Computed values

Crystal; Space group; System; Theory; Remark; Result; observed
AcPd2Al5 intermetallic; #71; (121) facet; r2SCAN meta-GGA; -; surface energy per unit area 1.31 J/m^2; -
K2NiF4-type Ca2GeO4; #139; (001) facet; r2SCAN+rVV10; -; valence band maximum below the vacuum level 4.73 eV; -
Hf2AlN MAX phase; P63/mmc; neutral N vacancy, N-rich; r2SCAN meta-GGA; -; formation energy 4.69 eV; -
UFe2Al10 intermetallic; #63; -; r2SCAN meta-GGA; the magnetic order is undecided; "largest atomic magnetic moment 2.36 μ_B; μ0M 0.00 T; absolute spin polarisation at the Fermi level 0.00 %"; -
Ca4HgSe5 (calcium mercury selenide); #160; -; r2SCAN+rVV10; -; "mass density 3.73 g/cc; signed distance to the hull of all other phases (positive above) 303 meV/atom; cohesive energy 3.93 eV/atom"; -
TiTe3; P21/m; (10-1) surface; r2SCAN+rVV10; -; surface energy per unit area 0.25 J/m^2; -
BeGeAsP; #9; (130) facet; r2SCAN+rVV10; -; surface energy per unit area 1.24 J/m^2; -
Co5Ni7; Cmmm; -; r2SCAN meta-GGA; -; bulk modulus 223 GPa; -
Co4Ni3 intermetallic; #166; -; r2SCAN meta-GGA; -; bulk modulus 224 GPa; -
Ag2PdPt3S8; P2/m; -; r2SCAN+rVV10; -; theoretical E_gap 0.22 eV; -
Y2C electride; -; -; r2SCAN+D4; -; "largest atomic magnetic moment 0.02 μ_B; μ0M 0.05 T; absolute spin polarisation at the Fermi level 5 %"; -
SrBe2N2 (strontium beryllium nitride); #140; -; r2SCAN meta-GGA; -; theoretical E_gap 2.34 eV; -
MnIr7; Fm-3m; -; r2SCAN+rVV10; -; net magnetization 0.00 μB/atom; -
GdNi5; P6/mmm; -; r2SCAN, for its lowest face; -; "surface energy 2.02 J/m^2; Φ 4.11 eV"; -
BaZnAsF; #129; (114) facet; r2SCAN meta-GGA; -; surface energy per unit area 0.64 J/m^2; -
AgHgBr3 (silver mercury bromide); #12; (010) facet; r2SCAN+D4; -; surface energy per unit area 0.13 J/m^2; -
YSbOS2; P4/nmm; -; rev-vdW-DF2; -; net magnetization 0.00 μB/atom; -
wurtzite ZnSe; #186; -; r2SCAN meta-GGA; -; high-frequency dielectric constant ε∞ (r2SCAN) 6.30; ZnSe (F-43m): electronic permittivity = 5.9
V; Im-3m; no spin; r2SCAN meta-GGA; -; bulk modulus 194 GPa; V (bcc, Im-3m): bulk modulus = 155.6 GPa (298 K, derived from single-crystal elastic constants)
Zr2CuSb3 (zirconium copper antimonide); #115; (001) facet; r2SCAN meta-GGA; on (001), N next to Zr, H to Sb; "r²SCAN barrier height ΔE‡ for dissociating adsorbed NH3 1.74 eV; Ea(NH3(g) dissociative adsorption, r2SCAN) 1.07 eV; r²SCAN co-adsorption energy of adjacent NH3 fragments 0.53 eV; transition-state (TS) energy for NH3 splitting at the r2SCAN level 1.068 eV"; -
Cs16Hg7CdI8Br24; Cm; -; HSEsol; -; mean atomic volume 42.7 Å³ per atom; -
alacranite (As8S9); P2/c; -; G0W0 with the Wannier-Mott model (from r2SCAN); with the binding by the Wannier-Mott model; "theoretical G0W0+BSE optical gap 2.63 eV; lowest direct excitonic transition energy from G₀W₀ and the Bethe–Salpeter equation 2.63 eV"; -
Zr3TiO (zirconium titanium oxide); #221; -; r2SCAN+rVV10; -; bulk modulus 141 GPa; -
CrNbSe5 (chromium niobium selenide); #11; -; r2SCAN+rVV10; the magnetic order is undecided; "largest atomic magnetic moment 2.81 μ_B; μ0M 0.22 T; absolute spin polarisation at the Fermi level 26 %; energy by which FM order is favored over the best competing order 1 meV per magnetic atom"; -